Calculated properties

Crystal  Symmetry  Case  Functional  Remark  Result  observed
AgCuSn  I4mm  -  r2SCAN meta-GGA  -  V/N 17.8 Å^3/atom  -
BaMoP$_2$O$_8$  P$\bar{3}$m1, No. 164  -  DFT (PBEsol)  -  elastic stiffness constant C$_{13}$ 40.72 GPa; elastic stiffness constant C$_{33}$ 82.26 GPa; elastic stiffness constant C$_{44}$ 42.62 GPa; largest local magnetic moment (spin contribution) 1.632 Bohr magnetons  BaMoP2O8 (C2/m): ordered moment 1.42 μB (for Mo, with a calculated covalent form factor, at 1.5 K, by neutron diffraction, on a powder)
VS  P$\bar{6}$m2, No. 187  -  r2SCAN meta-GGA  -  E$_f$ -1.01 eV per atom  VS (B8, P63/mmc): formation enthalpy -188 kJ/mol (298 K)
h-BN  -  at 1.5 gigapascals  rev-vdW-DF2  -  V/N 8.6 Å^3/atom  BN (P63/mmc) at ambient pressure: volume 9.04 Å³/atom (diffraction)
P  -  2D sheet  r2SCAN meta-GGA  -  IP 5.21 eV  -
cinnabar (HgS)  P3$_2$21, No. 154  -1% biaxial strain parallel to (0001)  revPBE+D3(BJ)  -  V/N 22.6 Å^3/atom  unstrained HgS (P3221): volume 23.55 Å³/atom (diffraction)
Ni3GaC  Pm-3m  -  PW91  doubtful: it includes the strain energy of another functional's geometry  E$_f$ -0.07 eV per atom  -
Pt$_6$TiSi$_2$  P$\bar{6}$2m, No. 189  -  PET-OMAD-S (machine-learned potential)  -  elastic stiffness constant C$_{44}$ 93.31 GPa  -
Sn$_2$PbSi  P3m1, No. 156  constrained to the Sn$_2$GeSi lattice  DFT (PBE)  -  average nearest-neighbor distance ⟨d$_{NN}$⟩ 2.592 angstrom; mean distance d$_{avg}$ of the 4 nearest atoms from the Pb site 2.756 angstrom  -
HfSnSe4  -  sheet  HSE06 hybrid DFT  doubtful: the step to a band edge, which was taken from another method's bands, may not hold here  IP 6.21 eV  -
YAg$_3$  Fm$\bar{3}$m, No. 225  -  r²SCAN+rVV10  doubtful: it includes the strain energy of another functional's geometry  E$_f$ -0.20 eV per atom  -
Ba2ZrTiSe6  P-3m1  -  SevenNet-0 (machine-learned potential)  -  V/N 28.3 Å^3/atom  -